Computed values

[optB86b-vdW] LaCoSi (P4/nmm): magnetization M = 0.10 μB/atom
[r2SCAN] TiVO4 (Pnc2): magnetization M = 0.17 μB/atom
[r2SCAN] VO2, (100)-oriented film, ≈9 Å thick, O → S substitution at the outermost O sites: magnetization M = 0.34 μB/atom
[rev-vdW-DF2] B2 HfCo (remark: not the ground state): magnetization M = 0.31 μB/atom
[PBE] B2 FeRh (110) surface (Pm-3m), t_film = 10.6 Å: magnetization M = 2.13 μB/atom
[PW91] Fe2RhCo (110) surface (P4/mmm), t_film = 6.1 Å: magnetization M = 2.18 μB/atom
[PBEsol] FePd (R-3m): magnetization M = 1.60 μB/atom; vs lab value: FePd (alloy, Fm-3m): saturation moment per atom = 1.685 μB (magnetic induction)
[PBE] MnCoPtNi (Imma): magnetization M = 1.34 μB/atom
[PBEsol] Fe3Ni2, (110) film, about 8 Å thick ({321} on the underlying cubic axes): magnetization M = 1.92 μB/atom
[PBE] Fe2As (100) surface (P4/nmm), t_film = 8.9 Å: magnetization M = 1.30 μB/atom
[LDA] FePd2Pt (Fmmm): magnetization M = 0.96 μB/atom
[LDA] MnGa, (110) film, about 9 Å thick ({100} on the underlying cubic axes), with Sn for the outermost Ga: magnetization M = 1.19 μB/atom
[PBEsol] Fe2CoPd (110) surface (P4/mmm), t_film = 5.7 Å: magnetization M = 1.98 μB/atom
[PBEsol] CoAl2 (P-3m1): magnetization M = 0.13 μB/atom
[PBEsol] VPt3 (Pm-3m), (111) surface, 4.5 Å film: magnetization M = 0.03 μB/atom
[PBEsol] CoNiCu2 (110) surface (Pmmm), t_film = 8.1 Å: magnetization M = 0.53 μB/atom